Computed values

indium monoselenide (InSe) (Pm-3m, cubic), constrained to the InTe lattice / HSE / theoretical Eg: 0.00 eV; vs observed: unstrained InSe (γ, R3m): band gap 1.26 eV (single crystal, 300 K, direct)
PbBeZn2Te4 (P3m1, trigonal) / HSE / theoretical Eg: 0.94 eV
Lu6CN2 (C2/m, monoclinic) / HISS / theoretical Eg: 0.00 eV
BaCaAl4O8 (Pm, monoclinic), -1.5% isotropic strain within the (100) plane / HSE12 / theoretical Eg: 6.61 eV
PbZrN2 (R-3m), on the lattice of CaZrN2 / HISS / theoretical Eg: 0.78 eV
CdGaSbSe (R3m, rhombohedral) / HSE / theoretical Eg: 0.91 eV
Ga3AlPSb3 (R3m, rhombohedral), +1% isotropic strain within the (0001) plane / r²SCAN / theoretical Eg: 0.00 eV
RuNi2Cu3 (Pm, monoclinic), +2% isotropic strain within the (010) plane / r²SCAN / theoretical Eg: 0.00 eV
Ti2RuNiBi2 (I-42d, tetragonal) / HSE / theoretical Eg: 0.66 eV
InBPSb (P3m1, trigonal), -3.6% strain applied along the [1-100] axis / LDA / theoretical Eg: 0.00 eV
Ca2Ni2O5 (P4/mmm), +3.6% biaxial strain in the (110) plane, other dimensions held / HSE (remark: doubtful) / theoretical Eg: 0.81 eV
Sr2MgH6 (P-3m1, trigonal), +1% strain applied along the [11-20] axis / vdW-DF-cx / theoretical Eg: 2.67 eV
RhPdAs (P4/nmm, tetragonal), under uniaxial strain of +1.6% in the [100] direction, other dimensions fixed / HSE / theoretical Eg: 0.00 eV
Ba2IrRhNb2F2 (P-4m2, tetragonal) / PBEsol+DMFT / theoretical Eg: 0.00 eV
RbRhSe2 (R-3m, rhombohedral) / HSE / theoretical Eg: 1.79 eV
Pb2ZnS2Se (Cmc21, orthorhombic), -1% isotropic strain within the (001) plane / HSE / theoretical Eg: 1.55 eV
IrCu5 (R32, rhombohedral), -2.25% isotropic strain within the (10-10) plane / r2SCAN+SOC / theoretical Eg: 0.00 eV
FeGaZn (Pmmm, orthorhombic) / PBEsol+SOC / theoretical Eg: 0.00 eV
Hf3W (Immm, orthorhombic) / MN15-L / theoretical Eg: 0.00 eV
HfZrTi6N8 (Fmmm, orthorhombic) / mBEEF / theoretical Eg: 0.00 eV
CaTiSeO6 (P312, trigonal), constrained to the CaGeSeO6 lattice / WC / theoretical Eg: 2.25 eV
Ta5NbS8 (Pm, monoclinic) / r²SCAN / theoretical Eg: 0.00 eV
Hf2ZrNi4As4 (I-42m) / HISS / theoretical Eg: 0.87 eV
CsCl-type strontium telluride (Pm-3m, cubic) / LDA / theoretical Eg: 0.17 eV; vs observed: SrTe (Fm-3m): smallest direct gap 3.6 eV (optical spectroscopy)